Ba3Y2Cu2PtO10 (C2/m): theory against experiment

### Volume
| source | value | notes |
|---|---|---|
| DFT-r2SCAN | 14.38 Å³/atom | calculated |
| DFT-HSE06 | 14.32 Å³/atom | calculated |
| r2SCAN+U | 14.39 Å³/atom | calculated |
| experiment | 14.38 Å³/atom | diffraction |